Within GGA-PBEsol, trigonal CsGeP (P3m1, #156) is found to have a bulk modulus K of 36 GPa.
Within MACE-MPA-0 (machine-learned potential), orthorhombic CaAl2Se4 (calcium aluminum selenide) (Cccm, #66) is found to have a volume of 26.1 Å3/atom.
Within rVV10, tetragonal ordered Ti2Sn0.5Ge0.5AsTe2 (I-42m, #121) (remark: doubtful: the cell and its end members may not have kept one structure) is found to have a mixing enthalpy with respect to P-4m2 Ti2GeAsTe2 and P-4m2 Ti2SnAsTe2 of 20.22 meV/atom.
tetragonal TiNbO4 (titanium niobium oxide) (I-4m2, #119) (uniaxially strained by -2% along [001]) was studied in HSE06, where its calculated electronic band gap equals 0.00 eV.
Ti3VC2Si2 (P3m1) was studied in r²SCAN, where its ab-plane electron-phonon resistivity at room temperature equals 30.10 μΩ-cm, its ρc (phonon-limited, 300 K) equals 44.15 μΩ-cm and its conduction-electron mean free path at room temperature equals 4.330 nm.
Within GGA-PBEsol, tetragonal AgCuSc2Se4 (silver copper scandium selenide) (I-42m, #121) (uniaxially strained by -0.75% along [001]) is found to have a volume of 24.9 Å3/atom.
hexagonal Sc-Pt-Ga compound ScPtGa (P6_3/mmc, #194) (constrained to the TiPtGa lattice) was studied in GGA-PBEsol, where its wavenumber of the lowest-lying optical phonon at the Brillouin zone centre (negative if imaginary) equals 92.25 cm-1.
Within LDA, CdZn2SeTe2 (I-4m2) is found to have a calculated electronic band gap of 0.85 eV.
rhombohedral Sr-Mg-Al compound Sr2MgAl (R3m, #160) was studied in HSE06, where its E_f equals -0.06 eV/atom.
Within PET-OMAD-S (machine-learned potential), orthorhombic ordered Ta1.5Nb0.5Rh2In (Amm2, #38) is found to have a volume of 16.6 Å3/atom.
trigonal ZrNb2ReS8 (zirconium niobium rhenium sulfide) (P3m1, #156) (biaxially strained by +1.6% in the (0001) plane, cell otherwise fixed) was studied in v2-sregTM, where its net magnetization equals 0.06 Bohr magnetons per atom.
tetragonal ordered Mg0.375Cd0.375Zn0.25O (P4mm, #99) was studied in r²SCAN, where its volume equals 11.0 Å3/atom.
tetragonal CaSnO2S (P4mm, #99) was studied in AM05, where its volume equals 17.1 Å3/atom.
tetragonal TiVCo2As2 (titanium vanadium cobalt arsenide) (P-4m2, #115) was studied in r²SCAN, where its D_calc equals 7.161 g/cc, its average distance from each atom to its closest neighbor equals 2.397 Å, its a-axis lattice constant equals 3.915 Å, its c equals 5.546 Å and its ⟨dNN⟩ (As site, 4-fold coordination) equals 2.399 Å.
hexagonal RbSrCO3F (P-6m2, #187) was studied in r2SCAN+D3(BJ)-ATM, where its wavenumber of the lowest-lying optical phonon at the Brillouin zone centre (negative if imaginary) equals 92.43 cm-1, its mean electronic dielectric constant ε∞ equals 2.321, its directionally averaged long-wavelength refractive index equals 1.523 and its optical anisotropy Δn (ne − no) equals -0.104.
Ca4GaSb (P4/mmm) was studied in PET-MAD-S 1.6 (machine-learned potential), where its volume equals 33.8 Å3/atom.
orthorhombic Cu2GeSTe2 (Imm2, #44) was studied in BEEF-vdW, where its calculated electronic band gap equals 0.00 eV.
Within MS0, KSrMg4 (F-43m) (remark: doubtful) is found to have a density of states within about 0.2 eV of the Fermi energy of 0.735 states/eV per atom.
Within r2SCAN+D3(BJ)-ATM, orthorhombic Fr2CuAgTiTe4 (C222, #21) is found to have an E_f of -0.84 eV/atom.
Within HISS, tetragonal Fe-Co-Ni compound Fe3CoNi2 (P4/mmm, #123) (remark: doubtful: the cell isn't fully relaxed) is found to have a calculated electronic band gap of 0.00 eV.
Within GGA-PBEsol, rhombohedral ordered LaAl0.5In0.5O3 (R-3, #148) is found to have a mean electronic dielectric constant ε∞ of 4.840, a directionally averaged long-wavelength refractive index of 2.200 and an optical anisotropy Δn (ne − no) of -0.086.
Within GGA-PBEsol, tetragonal ordered Sn0.125Si0.875 (P-4m2, #115) (biaxially strained by -1.2% in the (001) plane) is found to have a volume of 21.3 Å3/atom.
Within SevenNet-0 (machine-learned potential), orthorhombic BaPdSe (barium palladium selenide) (Cmcm, #63) is found to have a frequency of the highest optical mode at Γ in the computed cell of 113.9 cm-1.
Within LDA, cubic Mg-Y-Cu compound MgYCu2 (Fm-3m, #225) is found to have a wavenumber of the lowest-lying optical phonon at the Brillouin zone centre (negative if imaginary) of 87.38 cm-1.
As measured, NbC (Fm-3m) has a volume of 11.16 Å³/atom (diffraction). rock-salt NbC was studied in SOGGA, where its volume equals 10.9 Å3/atom.
Within HSE06, rhombohedral CaAl2SnO6 (calcium aluminum tin oxide) (R3, #146) is found to have a calculated electronic band gap of 4.37 eV.
Within r²SCAN, orthorhombic ordered AlP0.2Sb0.8 (Imm2, #44) is found to have a D_calc of 3.953 g/cc, an average distance from each atom to its closest neighbor of 2.556 Å, an a-axis lattice constant of 4.267 Å, a unit-cell edge length b of 21.37 Å, a c of 6.017 Å and a ⟨dNN⟩ (Al site, 4-fold coordination) of 2.616 Å.
Within HSE06, BeZn3Hg2S5Se (Cm) is found to have a volume of 21.3 Å3/atom.
Within r²SCAN, rhombohedral ordered In0.25Al0.75P0.5As0.5 (R3m, #160) (under an applied pressure of 2 GPa) (remark: without LO-TO splitting) is found to have a highest optical phonon frequency at Γ of 466 cm-1.
Within r²SCAN, rhombohedral K2PbGeBr6 (R3, #146) (remark: without LO-TO splitting) is found to have a highest optical phonon frequency at Γ of 168 cm-1.
Within r²SCAN, SrCaAuAs (F-43m) (remark: without LO-TO splitting) is found to have a highest optical phonon frequency at Γ of 158 cm-1.
Within HSE06, tetragonal Au2Cu2SnSb (gold copper tin antimonide) (I4mm, #107) (biaxially strained by +2% in the (001) plane) is found to have a density of states within about 0.2 eV of the Fermi energy of 0.235 states/eV per atom and an average in-plane stress (tensile positive) of 2.111 GPa.